First-principles data

As measured, Ti3AlC2 (P63/mmc) has a bulk modulus of 165 GPa (sound velocities). With MS2, we obtain for Ti3AlC2 MAX phase a K0 of 169 GPa. As measured, As2Te3 (C2/m) has a bulk modulus of 24 GPa (powder, high-pressure X-ray diffraction). Calculations on α-As2Te3 in C2/m with vdW-DF2 yield a K0 of 18 GPa. Calculations on Cs2W3O9(TeO3) in P6_3 with HSEsol, Reuss's bound, as under hydrostatic pressure yield a K0 of 46 GPa. As measured, FeF2 (P42/mnm) has a bulk modulus of 99.6 GPa (rutile, isothermal, ultrasonic). With LAK, we obtain for rutile FeF2 in P42/mnm a K0 of 113 GPa. Experimentally, RbCl (Fm-3m) has a bulk modulus of 16 GPa (polycrystal, 298 K). Calculations on B1 RbCl with DFT-PBE yield a K0 of 14 GPa. In the lab, CoSb3 (Im-3) shows a bulk modulus of 81 GPa (skutterudite). With PBEsol, Reuss's bound at 300 K, on the crystal relaxed again in that, we obtain for CoSb3 skutterudite a K0 of 93 GPa. As measured, VSe2 (P-3m1) has a bulk modulus of 46.5 GPa (1T trigonal, 300 K, high-pressure powder x-ray diffraction). Calculations on 1T-VSe2 with revTPSS, Reuss's bound, as under hydrostatic pressure yield a K0 of 19 GPa. As measured, Sr (Fm-3m) has a bulk modulus of 11.8 GPa (isothermal). Calculations on Sr in Fm-3m with DFT-PBEsol yield a K0 of 13 GPa. Experimentally, CaMg(CO3)2 (R-3) has a bulk modulus of 94 GPa (dolomite). With DFT-r2SCAN, we obtain for dolomite CaMg(CO3)2 in R-3 a K0 of 101 GPa. As measured, HgSe (F-43m) has a bulk modulus of 50 GPa. With vdW-DF2, we obtain for tiemannite (HgSe) a K0 of 33 GPa. In the lab, PrRu4P12 (Im-3) shows a bulk modulus of 207 GPa (give or take 12, at room temperature, by x-ray diffraction under pressure, on a powder). With r2SCAN+D4, we obtain for PrRu4P12 in Im-3 a K0 of 179 GPa. In experiments on NaSi3BO8 (P-1), the bulk modulus is 69.8 GPa (triclinic feldspar, B ordered in T1o, single crystal, 300 K, high-pressure single-crystal X-ray diffraction). Calculations on reedmergnerite (NaSi3BO8) with LAK, Reuss's bound, as under hydrostatic pressure yield a K0 of 77 GPa. Measurements on CaAl2 (Fd-3m) find a bulk modulus of 47 GPa. With DFT-PBEsol, we obtain for cubic Laves phase CaAl2 a K0 of 60 GPa. Experimentally, Ca(OH)2 (P-3m1) has a bulk modulus of 33 GPa. Calculations on portlandite (Ca(OH)2) with rev-vdW-DF2 yield a K0 of 37 GPa. Experiment gives YS (Fm-3m) a bulk modulus of 96.95 GPa. Calculations on rock-salt YS with B3LYP yield a K0 of 93 GPa. In experiments on CdTe (F-43m), the bulk modulus is 42 GPa (zincblende, powder, high-pressure XRD). With r2SCAN0, we obtain for zinc-blende CdTe in F-43m a K0 of 42 GPa. Experiment gives AlO(OH) (Pmn21) a bulk modulus of 152 GPa (powder, static compression). With r2SCAN0, we obtain for AlO(OH) in Pmn21 a K0 of 181 GPa. Experiment gives BiCuOSe (P4/nmm) a bulk modulus of 83 GPa (powder, synchrotron XRD in diamond anvil cell). With BLYP, we obtain for BiCuOSe in P4/nmm a K0 of 60 GPa. In the lab, Re2C (P63/mmc) shows a bulk modulus of 375 GPa (single crystal, single-crystal XRD under compression). With PET-OMAD, Reuss's bound at 300 K, on a structure that the potential relaxed and DFT didn't, we obtain for Re2C in P63/mmc a K0 of 395 GPa. Experiment gives NaBr (Fm-3m) a bulk modulus of 20.31 GPa (NaCl structure, Murnaghan fit to 45 kbar, piston displacement compression). Calculations on rock-salt NaBr with r2SCAN+D3 yield a K0 of 24 GPa. Experiment gives Mo2N (phase not stated) a bulk modulus of 301 GPa. With LAK, we obtain for β-Mo2N a K0 of 295 GPa. Measurements on CsSCN (Pnma) find a bulk modulus of 13.2 GPa (adiabatic). With r2SCAN+D4, we obtain for CsSCN in Pnma a K0 of 14 GPa. In the lab, CuMnO2 (C2/m) shows a bulk modulus of 116 GPa (monoclinic distorted delafossite, powder, synchrotron XRD in diamond anvil cell). Calculations on CuMnO2 in C2/m with PBE+D3 yield a K0 of 117 GPa. When CdCO3 (R-3c) is measured, the bulk modulus is 97 GPa. Calculations on otavite (CdCO3) with r2SCAN+D4 yield a K0 of 109 GPa. In experiments on FeCO3 (R-3c), the bulk modulus is 117 GPa. Calculations on siderite (FeCO3) in R-3c with r2SCAN+D3, Reuss's bound, as under hydrostatic pressure (remark: D3 may have made this false) yield a K0 of 124 GPa. Measurements on RbBr (Fm-3m) find a bulk modulus of 13 GPa (polycrystal, 298 K). Calculations on rock-salt RbBr in Fm-3m with r2SCAN+rVV10, Reuss's bound at 300 K yield a K0 of 14 GPa. Calculations on BaV2O6·H2O in P212121 with PBE+U, Reuss's bound, as under hydrostatic pressure yield a K0 of 19 GPa. Experiment gives Sc (P63/mmc) a bulk modulus of 56.7 GPa (298 K). With PBE+D3, we obtain for alpha-Sc a K0 of 58 GPa. As measured, GdFeO3 (Pnma) has a bulk modulus of 182.9 GPa (orthorhombic perovskite, single crystal, high-pressure single-crystal X-ray diffraction). Calculations on GdFeO3 in Pnma with DFT-PBE yield a K0 of 165 GPa. Experimentally, BaFeSi4O10 (P4/ncc) has a bulk modulus of 62 GPa (gillespite I (tetragonal), single crystal, isothermal, static compression). Calculations on gillespite I (BaFeSi4O10) with r2SCANh yield a K0 of 92 GPa. Measurements on Cr (Im-3m) find a bulk modulus of 160 GPa (bcc). Calculations on bcc Cr with optB86b-vdW yield a K0 of 216 GPa. In experiments on AgI (P63mc), the bulk modulus is 23.84 GPa (wurtzite, 298 K, adiabatic, Hill average of measured single-crystal constants, ultrasonic pulse). Calculations on beta-AgI in P63mc with SCAN yield a K0 of 29 GPa.